Rhenium replacing aluminum in chalcopyrite silver aluminum selenide (1 in 8) was studied in DD-RSH-CAM (remark: doubtful), where its calculated widest gap near the Fermi level equals 1.738 eV. Measurements on undoped AgAlSe2 (I-42d) find a band gap of 2.7 eV (powder, diffuse reflectance).
Neutral antisite hafnium on the gallium sublattice in Heusler HfCo2Ga (32-atom cell, from the pure elements) was studied in DFT-LDA (remark: doubtful), where its formation energy equals 1.12 eV.
Within HSE, the V2MoAu (100) surface (space group P4/nmm, tetragonal) (9.2 Å film) is found to have a calculated band gap of 0.00 eV.
The (100) surface of Y4SiSe3 (space group I4/mmm) (5.7 Å film) was studied in HSE (remark: doubtful), where its density of states within about 0.2 eV of the Fermi level equals 0.314 states/eV per atom.
Zr3TiN4H4 (space group I4mm, tetragonal) was studied in GGA-PBEsol, where its reflectance at 589 nm equals 33.75 %, its refractive index at 589 nm equals 3.672, its extinction coefficient at 589 nm equals 0.585, its refractive index at 193 nm equals 2.420 and its extinction coefficient at 193 nm equals 2.040.
Calcium replacing lanthanum in LaYPt2 (space group Amm2, orthorhombic) (1 in 6) was studied in HSE, where its substitution energy equals 0.69 eV.
The (110) surface of SrSiAs2 (space group I-42d) (7.5 Å film) was studied in PBEsol+D3(BJ), where its calculated band gap equals 1.29 eV.
Within rev-vdW-DF2, PtNi2Al3 (space group Pmmm, orthorhombic) is found to have a density of states within about 0.4 eV of the Fermi level of 0.416 states/eV per atom.
HfSnGe2O8 (space group Imm2) was studied in GGA-PBEsol (remark: without LO-TO splitting), where its highest zone-center phonon equals 820 cm⁻¹.
Neutral interstitial oxygen in RaHfS3 (space group Amm2, orthorhombic) (30-atom cell) was studied in HSE, where its calculated widest gap near the Fermi level equals 1.587 eV and its calculated gap between filled and empty levels equals 1.587 eV.
The (001) surface of YCo4Sn6 (space group I-42m) (9.3 Å film) was studied in HSE, where its work function equals 4.73 eV.
the FeAuZn (110) surface (space group P4/nmm, tetragonal) (8.3 Å film) was studied in HSE, where its density of states within about 0.2 eV of the Fermi level equals 0.273 states/eV per atom, its spin polarisation near the Fermi level equals 8.43 % and its largest spin moment on one atom equals 3.228 μB.
Within r²SCAN, a neutral Hf vacancy (4-fold site) in Hf5IrGa2 (space group Fmmm) (32-atom cell, from the pure elements) is found to have a formation energy of 2.01 eV.
Within DFT-LDA, a neutral vacancy on the selenium sublattice (site 1 of 4) in In3GaTe2Se2 (space group P3m1, trigonal) (48-atom cell, from the pure elements) (remark: doubtful: it includes the strain energy of another functional's geometry) is found to have a formation energy of 2.82 eV.
Within GGA-PBEsol, neutral antisite cadmium on the magnesium sublattice (site 3 of 3) in Mg3Cd2HgTe6 (space group P3m1, trigonal) (48-atom cell, from the pure elements) is found to have a formation energy of 0.89 eV.
A neutral vacancy on the platinum sublattice (6-fold site) in La3Rh2Pt7 (space group C2/m, monoclinic) (36-atom cell, from the pure elements) was studied in optB88-vdW (remark: doubtful: it includes the strain energy of another functional's geometry), where its formation energy equals 1.98 eV.